Computed values

formula & symmetry & system & theory & remark & result & measured \\
\hline
Al5N2P2As & R3m & - & LDA & doubtful: it includes the strain energy of another functional's geometry & formation energy -0.7 eV per atom & - \\
intermetallic Mo2Ru3Ni & P3m1 & +0.75% shear strain between [11-20] and [1-100] & r2SCAN+rVV10 & - & density of states within about 0.2 eV of the Fermi level 1.007 states/eV per atom; energy relative to the unstrained cell 0.201 meV/atom; shear stress 0.653 GPa & - \\
InAlTe2 (indium aluminum telluride) & I4/mcm & - & PBEsol & without LO-TO splitting & highest zone-center phonon frequency 330 cm⁻¹ & - \\
CdInPTe & R3m & - & PET-OMat-S (machine-learned potential) & - & bulk modulus 43 GPa & - \\
CaSi2Al2 & P4/nmm & - & BEEF-vdW & - & density of states within about 0.2 eV of the Fermi level 0.366 states/eV per atom & - \\
Al5P3Sb2 & R3m & - & PBEsol & - & shear modulus (Hill average) 36.72 GPa; Young's modulus (Hill average) 93.67 GPa; elastic constant C11 124.4 GPa; elastic constant C12 43.36 GPa; elastic constant C13 37.75 GPa; elastic constant C33 139.2 GPa & - \\
Y2CuZnSb2O2 & P-4m2 & - & r2SCAN+rVV10 & - & density of states within about 0.2 eV of the Fermi level 0.147 states/eV per atom & - \\
ScPO4 & Cmmm & - & MACE-MPA-0 (machine-learned potential) & - & volume 10 Å³ per atom & ScPO4 (I41/amd): volume = 10.50 Å³/atom (diffraction) \\
In2AlAs3 (indium aluminum arsenide) & P6_3mc & - & HSEsol & - & calculated band gap 0.9 eV & - \\
PoGa2S4 & I4/m & - & r²SCAN & - & static dielectric constant 13 & - \\
Cd2Zn3SSe4 & Cm & - & HSE06 & - & mean distance from Cd to its 4 nearest neighbours 2.620 Å & - \\
Na4RaP2 (sodium radium phosphide) & R-3m & -3% uniaxial strain along [1-100] & HSE06 & - & mean transverse strain 0.762 % & - \\
V2TiSiC4 & P3m1 & - & HSE06 & - & formation energy -0.1 eV per atom & - \\
Cd3Hg2Se5 (cadmium mercury selenide) & I-4m2 & -2% uniaxial strain along [100] & PBEsol & - & volume 28 Å³ per atom & - \\
CaPt2GaGe (calcium platinum gallium germanide) & I4mm & - & PET-OMat-S (machine-learned potential) & - & volume 19 Å³ per atom & - \\
intermetallic Y3Fe2Cd & P4/mmm & - & r²SCAN & doubtful: it relaxed to a cell whose proportions differ from the given one's by over 8% & volume 23 Å³ per atom & - \\